Calculated properties

In (indium metal) (space group I4/mmm) / PBEsol+SOC / near-Fermi-level density of states (DOS, window half-width ≈ 0.2 eV) 0.438 states/eV per atom / average electron speed at the Fermi level 15.19 10⁵ m/s
AlZnPS (space group R3m), at the lattice parameters of ZnGaPS / DFT-PBEsol (remark: without LO-TO splitting) / top zone-centre optical mode 456 1/cm
CoFeB2 (space group Pmn21) / DFT (LDA) (remark: doubtful: it includes the strain energy of another functional's geometry) / formation energy -0.52 eV atom⁻¹
SnSiCO6 (space group P2) / DFT-PBE / conduction-band effective mass 0.71 m_e
NbTaC2 (space group P4/mmm) / DFT-PBEsol / formation energy -0.66 eV atom⁻¹
Hf2BiKO6 (space group Amm2), +0.8% isotropic strain within the (001) plane / DFT-PBE (remark: doubtful) / conduction-band effective mass 1.14 m_e
NbVO4 (space group Cmmm) / HSEsol / magnetic moment 0.33 μB per atom
Ni (nickel) (space group Fm-3m) / DFT (LDA) / atomic volume 10.0 A^3/atom [measured: volume 10.94 Å³/atom (diffraction)]
SiGe7 (space group Amm2) / PET-MAD-S 1.6 (machine-learned potential) (remark: without LO-TO splitting) / top zone-centre optical mode 378 1/cm
MnAs2PO9 (space group C2/c) / PBE+U / atomic volume 13.9 A^3/atom
rutile-type silicon(IV) oxide, uniaxial strain ∥ [110]: +4.5%, transverse dimensions constant / DFT-PBEsol / lowest zone-center optical phonon frequency (negative if imaginary) 226.7 1/cm / direction-averaged optical dielectric constant 3.523 [measured: unstrained SiO2 (amorphous): electronic permittivity 2.13 (293 K, square of refractive index)]
VFe2Be (space group Fm-3m), on the lattice of VFe2Al / TPSS (remark: doubtful) / magnetic moment 0.24 μB per atom
Zn3In (space group I4/mmm) / DFT-r2SCAN / atomic volume 17.2 A^3/atom
MnKCsF4 (space group I4mm) / DFT-PBEsol / magnetic moment 0.71 μB per atom
SnMgSi2O7 (space group C2), under +3.38% shear between [001] and [010] / LAK / calculated band gap Eg 4.12 eV
AlBiO3 (space group P4mm) / DFT-PBEsol / volumetric mass density 8.077 g/cm³ / average nearest-neighbour interatomic distance 1.933 Å / a 3.631 Å / unit-cell edge length c 4.429 Å / mean Al-site bond distance (CN = 6) 1.991 Å [measured: AlBiO3 (perovskite, R3c): density 8.201 g/cm³ (from unit-cell volume)]